{"compound": "orthorhombic AuNiSe2", "space_group": "Amm2, #38", "system": "pressurized to 1.5 GPa", "method": "DFT-PBEsol", "cell parameter a [Å]": 16.99, "b-axis lattice constant [Å]": 3.831, "cell length c [Å]": 7.464, "D_calc [g/cc]": 8.482, "average distance from each atom to its closest neighbor [Å]": 2.376, "smallest first-neighbour distance of selenium [Å]": 2.304}
{"compound": "tetragonal Sr3TiRuO7", "space_group": "I4mm, #107", "system": "-3% (110) biaxial strain", "method": "DFT-PBEsol", "remark": "doubtful", "magnetization M [μB per atom]": 0.03}
{"compound": "triclinic HfSi2GeO8", "space_group": "P-1, #2", "system": "pressurized to 12 GPa", "method": "DFT-PBEsol", "direction-averaged hole mass mh (harmonic mean) [m₀]": 1.518}
{"compound": "NbP", "space_group": "Pnma", "system": "+3.6% biaxial strain in the (100) plane", "method": "DFT-PBEsol", "average volume per atom [Å3/atom]": 16.5}
{"compound": "InGaAlAs3", "space_group": "P3m1", "method": "PET-OMat-S (machine-learned potential)", "average volume per atom [Å3/atom]": 25.6}
{"compound": "tetragonal Sr2Co2SnO7", "space_group": "P-421m, #113", "method": "PBE+U", "cell parameter a [Å]": 8.351, "cell length c [Å]": 5.461}
{"compound": "rhombohedral Zn6InBi", "space_group": "R-3m, #166", "method": "PET-MAD-S 1.6 (machine-learned potential)", "minimum optical phonon frequency ω_min at the Γ point (imaginary modes negative) [cm-1]": -41.77}
{"compound": "hexagonal SiO2", "space_group": "P6222, #180", "method": "CHGNet 0.3.0 (machine-learned potential)", "incompressibility [GPa]": 131, "lab value": "bulk modulus 54 GPa (high quartz, high-temperature phase)"}
{"compound": "rhombohedral ScAl3O6", "space_group": "R3, #146", "method": "DFT (LDA)", "electron effective mass m* [m₀]": 2.39}
{"compound": "TiSe", "space_group": "P63/mmc", "system": "on the lattice of TiTe", "method": "DFT-PBEsol", "density of states N(E) averaged over approximately EF ± 0.2 eV [states/eV per atom]": 0.831}
{"compound": "hexagonal AgAl4", "space_group": "P-6m2, #187", "system": "+2% biaxial strain in (11-20), no Poisson relaxation", "method": "DFT-PBE", "density of states N(E) averaged over approximately EF ± 0.2 eV [states/eV per atom]": 0.376}
{"compound": "α′-FeCo", "method": "DFT-PBEsol", "average volume per atom [Å3/atom]": 11.0, "lab value": "volume 11.66 Å³/atom (diffraction)"}
{"compound": "hexagonal Sr3SSe2", "space_group": "P-6m2, #187", "method": "DFT-PBE", "enthalpy of formation [eV atom⁻¹]": -2.03}
{"compound": "WMoO4", "space_group": "P2/c", "method": "DFT-PBE", "D_calc [g/cc]": 8.554, "average distance from each atom to its closest neighbor [Å]": 2.004, "cell parameter a [Å]": 4.895, "b-axis lattice constant [Å]": 5.719, "cell length c [Å]": 4.768, "angle β between the conventional lattice vectors a and c [°]": 90.21}
{"compound": "orthorhombic Y2PF3", "space_group": "Cmmm, #65", "method": "HSE06@PBE", "calculated band gap [eV]": 1.87}
{"compound": "cubic La2NiSnO6", "space_group": "Fm-3m, #225", "system": "pressurized to 10 GPa", "method": "DFT-PBE", "cell parameter a [Å]": 7.884, "D_calc [g/cc]": 7.470, "average distance from each atom to its closest neighbor [Å]": 2.119, "⟨dNN⟩ (Ni site, 6-fold coordination) [Å]": 1.946}